Calculated properties

crystal	symmetry	case	functional	remark	result	measured
ordered Cd0.5Hg0.5S0.75Se0.25	Pm	-	DFT-PBEsol	-	heat of formation -0.39 eV/atom	-
InSbSSe2	P3m1	two-dimensional (2D) nanosheet, 1-layer slab	rVV10	-	calculated smallest direct gap 1.081 eV	-
MnBi2Te4	P-1	-	DFT-HSE06	not the ground state	calculated largest energy gap near the Fermi level 1.335 eV; calculated gap between the highest occupied and lowest unoccupied levels 1.335 eV; largest atomic spin magnetic moment 4.658 Bohr magnetons	MnBi2Te4 (R-3m): band gap = 0.17 eV (single crystal, 30 K, infrared interband onset), ordered moment = 4.04 μB (for Mn, 10 K, neutron powder diffraction)
Au4Ag	I4/mmm	-	r2SCAN+SOC	-	near-Fermi-level density of states (DOS, window half-width ≈ 0.4 eV) 0.253 states/eV per atom	-
PdTl2F6	P-3m1	Pb substituting for Tl, 1 in 6	DFT-HSE06	doubtful: two programs disagree under PBEsol	lattice constant c 5.112 Å	-
CsAlCl4	Pnma	Te-for-Cl substitution (TeCl) (site 1 of 3), substitution level 1/32	MS1	-	total magnetic moment per cell 1.013 Bohr magnetons; largest atomic spin magnetic moment 0.463 Bohr magnetons	-
MnIn2HfO6	R3	neutral In vacancy (VIn) (site 2 of 2), periodic cell with 40 atoms	DFT-PBEsol	-	total magnetic moment per cell 17 Bohr magnetons; largest atomic spin magnetic moment 4.276 Bohr magnetons	-
RbLaSe2	R-3m	-	HSEsol	-	calculated band-gap energy 2.95 eV	-
Sc2Cu3	I4/mmm	-	MACE-MPA-0 (machine-learned potential)	-	V/N 16.1 Å3/atom	-
Zr6SeS3	Amm2	-	OFR2	doubtful: it includes the strain energy of another functional's geometry	formation energy referenced to the I4/mmm phases of Zr3Se2 and Zr3S2 11.13 meV per atom	-
PrRuGe	P4/nmm	-	DFT-HSE06	-	calculated band-gap energy 0.00 eV	-
Cd3Hg4STe6	Cm	-	DFT-PBEsol	-	incompressibility 43 GPa	-